Cs2CdS2 (space group Ibam) / DFT-LDA / calculated largest gap near E_F: 2.013 eV / calculated HOMO-LUMO gap: 2.013 eV
PbSn4Se5 (space group C2/m), neutral V_Se (next to 1 Pb and 5 Sn), 30-atom simulation cell / TM / calculated largest gap near E_F: 0.218 eV / calculated HOMO-LUMO gap: 0.218 eV
CuSiO3 (space group Pmma), P_Cu, 1 out of 6 / HSE06+D3(BJ) (remark: not the ground state; doubtful) / calculated largest gap near E_F: 1.661 eV; vs lab value: undoped CuSiO3 (dehydrated dioptase, R-3): band gap 3.52 eV (powder, 300 K, UV-VIS reflectance)
Ga2S2Te (space group I41md), Bi_Te, 1 out of 8 / DFT (PBEsol) (remark: doubtful) / calculated largest gap near E_F: 0.851 eV
SrNb2V2O11 (space group Cm) / DFT (PBEsol) / calculated largest gap near E_F: 2.323 eV / calculated HOMO-LUMO gap: 2.323 eV; vs lab value: band gap 2.01 eV (powder, UV-vis diffuse reflectance)
CsNbP2O8 (space group C2/m), neutral Cu interstitial, 36-atom cell / DD-PBE0 (remark: doubtful: a hybrid seldom loses a moment, so this one has probably kept a false state from its start) / calculated largest gap near E_F: 3.469 eV / calculated HOMO-LUMO gap: 0.000 eV / total magnetization of the cell: 0.000 μB / max. atomic spin moment m_s: 0.253 μB
Rb2ZrClBr5 (space group I4mm) / DD-PBE0 / calculated largest gap near E_F: 5.090 eV / calculated HOMO-LUMO gap: 5.090 eV
MgCdSi2P4 (space group I-4), Ga_Cd, 1 out of 4 / HLE16 / calculated largest gap near E_F: 1.627 eV / calculated HOMO-LUMO gap: 0.000 eV
Cd5HgTe6 (space group P1), Mn_Cd (site 4 of 5), 1 out of 10 / HSE06 hybrid DFT / calculated largest gap near E_F: 1.163 eV / calculated HOMO-LUMO gap: 1.163 eV / total magnetization of the cell: 5 μB / max. atomic spin moment m_s: 4.643 μB
BaThP2O8 (space group C2/c), neutral V_O (site 1 of 4), 48-atom simulation cell / HSE06 hybrid DFT / calculated largest gap near E_F: 5.304 eV / calculated HOMO-LUMO gap: 5.304 eV
orthorhombic BiCrO3, Sn_Bi, 1 out of 8 / DD-r2SCANH (remark: not the ground state) / calculated largest gap near E_F: 1.103 eV / calculated HOMO-LUMO gap: 1.103 eV / total magnetization of the cell: 23 μB / max. atomic spin moment m_s: 2.583 μB; vs lab value: undoped BiCrO3 (C2/c): band gap 2.7 eV (approximate value)
ilmenite-type ZnSiO3, Pt_Zn, x_Pt = 12.5% / HSE06 hybrid DFT / calculated largest gap near E_F: 3.230 eV / calculated HOMO-LUMO gap: 3.230 eV / total magnetization of the cell: 2 μB / max. atomic spin moment m_s: 1.329 μB
Ba3W2O9 (space group R-3c), Sc_Ba, 1 out of 6 / DD-RSH-CAM / calculated largest gap near E_F: 4.401 eV / calculated HOMO-LUMO gap: 1.695 eV / total magnetization of the cell: 1 μB / max. atomic spin moment m_s: 0.221 μB
InAl4PSb4 (space group I-4), Se substituting for Sb, 1 in 12 / HSE06 hybrid DFT / calculated largest gap near E_F: 1.686 eV / calculated HOMO-LUMO gap: 0.000 eV
CsNa2CuO2 (space group I4/mmm), neutral V_Cs, 30-atom simulation cell / DFT (PBEsol) / calculated largest gap near E_F: 1.683 eV / calculated HOMO-LUMO gap: 0.000 eV
delafossite AgInO2 (space group R-3m), Cr substituting for Ag, 7.69% Cr / HSE06 hybrid DFT (remark: doubtful) / calculated largest gap near E_F: 0.676 eV; vs lab value: AgInO2 (R-3m): optical gap 2.1 eV (from a Tauc plot, at an unstated temperature, by diffuse reflectance, on a powder)